Simulation summary

CoPt3Al6 (No. 156), neutral Al monovacancy (site 1 of 6), 30-atom simulation cell / PBEsol / near-Fermi-level density of states (DOS, window half-width ≈ 0.4 eV): 0.425 states/eV per atom
HfSe2 (P63/mmc), sheet, 3 layers / LDA / E_vac − E_CBM: 5.93 eV
(100)-oriented TaVN2 surface (No. 44), 7.1 Å thick / r2SCAN / near-Fermi-level density of states (DOS, window half-width ≈ 0.2 eV): 0.591 states/eV per atom
Ga10AlSbP12 (No. 1) / PBEsol (remark: doubtful: the gap is so narrow that the bands may be inverted) / me*: 0.26 m_0
Ni3In2Bi2 (C2/m), (001) surface, 10.2 Å film / PBE / near-Fermi-level density of states (DOS, window half-width ≈ 0.2 eV): 0.504 states/eV per atom
CoSi (No. 62) / PBEsol / atomic volume: 11.3 Å^3/atom
RuNiAl3 (I4mm), neutral Ru-on-Ni antisite, 25-atom cell / r2SCAN / near-Fermi-level density of states (DOS, window half-width ≈ 0.4 eV): 0.298 states/eV per atom
(10-10)-oriented BaCl2 surface (No. 189), 6.9 Å thick / r2SCAN / E_vac − E_CBM: 1.85 eV
WMoPt2 (No. 25) / MACE-MPA-0 (machine-learned potential) / formation energy: -0.29 eV per atom
(100)-oriented GeSiO4 surface (No. 12), 8.7 Å thick / PBEsol+D3(BJ) / ionisation energy: 6.15 eV
TaBGe2 (P3m1), Ga substituting for Ge (7-fold site), 1 in 18 / r2SCAN / a-axis length: 3.784 Å / lattice parameter c: 5.521 Å / change in average atomic volume: -0.002 %
Ga2TeSe (R3m), sheet, 3 layers / PBE+rVV10L (remark: doubtful) / ionisation energy: 4.48 eV
(11-20)-oriented Pb3S2Se surface (No. 164), 4.3 Å thick / PBEsol (remark: doubtful: it includes the strain energy of another functional's geometry) / surface energy γ: 0.30 J m⁻²
(11-20)-oriented CoCu surface (No. 187), 4.9 Å thick / PW91 / magnetic moment: 0.88 μB/atom
AgBiCr2O8 (I-4) / PBEsol / calculated band gap Eg: 1.29 eV
(110)-oriented Mn2CdSi surface (No. 123), 7.7 Å thick / PBEsol / work function: 4.50 eV
rutile-type MoO2 / WC / atomic volume: 10.9 Å^3/atom; vs expt.: volume 11.02 Å³/atom (diffraction)
(111)-oriented c-Si surface, 15.7-Å-thick slab passivated with hydrogen / LDA / E_vac − E_CBM: 4.05 eV
CoCuAl2 (No. 123), Si on the Al site, 1 of 16 replaced / r2SCAN (remark: doubtful: the cells may be in different spin or electronic states, so their differences needn't come from the stated change) / near-Fermi-level density of states (DOS, window half-width ≈ 0.4 eV): 0.258 states/eV per atom / spin polarization near EF: 1.31 % / total spin moment ms of the cell: 4.816 Bohr magnetons / highest spin magnetic moment among all atomic sites: 0.781 Bohr magnetons
NiPS3 (No. 12), neutral S on the Ni site, 30-atom simulation cell / rev-vdW-DF2 / total spin moment ms of the cell: 1.998 Bohr magnetons / highest spin magnetic moment among all atomic sites: 1.068 Bohr magnetons
luzonite AlGa3As4 (P-43m) / GFN1-xTB (tight binding) / bulk modulus B0: 57 GPa
TiVGe2Si2 (F222) / PBE / a-axis length: 4.828 Å / cell length b: 8.345 Å / lattice parameter c: 8.600 Å / mass density: 5.756 g/cc / mean NN distance: 2.556 Å / shortest interatomic distance d_min: 2.549 Å
MgTiO3 (No. 12) / PBE (remark: without LO-TO splitting) / highest optical phonon frequency at Γ: 820 cm⁻¹; vs expt.: MgTiO3 (R-3): highest zone-centre phonon 714 cm⁻¹ (powder, 293 K, Raman spectroscopy)
(110)-oriented ZrCoBi surface (No. 216), 6.5 Å thick / PBEsol / surface energy γ: 1.69 J m⁻²
Cd2Zn3S5 (R3m), (11-20) surface, 3.9 Å film / PBEsol+D3(BJ) / ionisation energy: 6.29 eV
VS2 (No. 164) / PBE+D3(BJ) / near-Fermi-level density of states (DOS, window half-width ≈ 0.2 eV): 0.686 states/eV per atom / average vF: 3.403 10⁵ m/s
(100)-oriented Ga2S2Te surface (No. 109), 14.5 Å thick / r2SCAN+rVV10 / calculated band gap Eg: 2.05 eV
WSi2, slab cut parallel to the (001) plane, approximately 12 Å thick, with Ge on the outermost Si sites / PBEsol / mean NN distance: 2.604 Å / thickness t measured between outermost atomic centres: 10.69 Å / substituent–host nearest-neighbor distance in the film: 2.701 Å
Ga6P2NAs3 (P31m) / PBE / atomic volume: 20.4 Å^3/atom
Ga2Al3P4As (No. 8), Pb on the Al site (site 2 of 3), 1 of 9 replaced / LDA (remark: doubtful) / total spin moment ms of the cell: 0.205 Bohr magnetons / highest spin magnetic moment among all atomic sites: 0.024 Bohr magnetons
Sn2GeSe6 (No. 162), freestanding sheet, 2 ML / PBEsol+D3 / directionally averaged hole effective mass (harmonic mean): 0.306 m_0
InAlTe2, sheet / revPBE (remark: doubtful) / ionisation energy: 4.97 eV